DFT results

## monoclinic LaSn in P2$_1$/m
MACE-MPA-0 (machine-learned potential) results
volume per atom: 32.2 Å³/atom

## cubic Nb$_3$V in Fm-3m
DFT-PBEsol results
volume per atom: 16.4 Å³/atom

## La5Cu4Zn in P4/mmm
r2SCAN+rVV10 results
volume per atom: 24.3 Å³/atom

## Zr2NiPt in Pmc21
DFT-r2SCAN results
volume per atom: 18.0 Å³/atom

## cubic TiAuCu$_2$ in Fm-3m
DFT-PBEsol results
volume per atom: 13.7 Å³/atom

## tetragonal Pd$_4$Se in P-42$_1$c
PET-MAD-S 1.6 (machine-learned potential) results
volume per atom: 15.9 Å³/atom

## hexagonal VIrGa in P-62m
PET-OMat-S (machine-learned potential) results
volume per atom: 14.3 Å³/atom

## rhombohedral TaNb$_2$Co$_9$ in R-3m
DFT-PBEsol results
volume per atom: 11.5 Å³/atom

## monoclinic Sr$_2$PtI in P2$_1$/m
MACE-MPA-0 (machine-learned potential) results
volume per atom: 33.7 Å³/atom

## tetragonal VWFe$_2$ in P4/mmm
PET-OMat-S (machine-learned potential) results
volume per atom: 12.4 Å³/atom

## monoclinic Zr$_2$ScIr$_6$Co$_3$ in C2/m
DFT-r2SCAN results
volume per atom: 15.0 Å³/atom

## orthorhombic BaSrCa$_2$Cu$_2$N$_2$ in Amm2
DFT-HSE06 results
volume per atom: 22.7 Å³/atom

## AgSn in I4/m
PET-OMat-S (machine-learned potential) results
volume per atom: 23.1 Å³/atom

## orthorhombic SnGeSi in Imma
DFT-r2SCAN results
volume per atom: 25.6 Å³/atom

## monoclinic Pd$_2$Au$_5$Ag$_2$ in C2/m
DFT-r2SCAN results
volume per atom: 16.8 Å³/atom

## orthorhombic TaRh$_3$Co$_3$Al in Amm2
DFT-PBEsol results
volume per atom: 12.7 Å³/atom

## monoclinic Al$_2$B$_3$P$_4$As in Cm
DFT-r2SCAN results
volume per atom: 15.4 Å³/atom

## orthorhombic K$_2$SBr$_3$Cl$_3$ in Fmm2
DFT-HSE06 results
volume per atom: 29.2 Å³/atom

## orthorhombic Ca$_2$SnTe$_3$ in Immm
PBE0 results
volume per atom: 32.6 Å³/atom

## MnPt3 in P63/mmc
DFT-r2SCAN results
volume per atom: 15.0 Å³/atom
measured: MnPt3 (Pm-3m): volume 14.83 Å³/atom (diffraction)

## monoclinic Sr$_3$CoC$_3$P$_2$N in Pm
SevenNet-l3i5 (machine-learned potential) results
volume per atom: 22.3 Å³/atom

## cubic In$_4$Cu$_4$BiSb$_3$ in P-43m
DFT-PBEsol results
volume per atom: 22.0 Å³/atom

## V4Al5Ga in P-1
DFT-PBEsol results
volume per atom: 14.3 Å³/atom

## In3P2As in I-4m2
GFN1-xTB (tight binding) results
volume per atom: 27.0 Å³/atom

## IrPd in Fddd
mBEEF results
volume per atom: 13.9 Å³/atom

## tetragonal Ti$_3$InAl$_2$ in P4/mmm
r2SCAN+D3(BJ)-ATM results
volume per atom: 16.8 Å³/atom

## monoclinic NiAgCuAl$_4$ in Pm
SevenNet-0 (machine-learned potential) results
volume per atom: 14.8 Å³/atom

## rhombohedral Ag$_2$Al$_3$ in R-3m
DFT-r2SCAN results
volume per atom: 16.4 Å³/atom

## IrAl3 in Pnma
DFT-PBEsol results
volume per atom: 15.8 Å³/atom

## monoclinic RuZn$_3$Cd$_3$ in C2/m
DFT-HSE06 results
volume per atom: 18.2 Å³/atom

## orthorhombic PbClBr in Pnma
PET-OMAD-S (machine-learned potential) results
volume per atom: 26.6 Å³/atom

## Ir5InGa4 in P4/mmm
SevenNet-l3i5 (machine-learned potential) results
volume per atom: 14.9 Å³/atom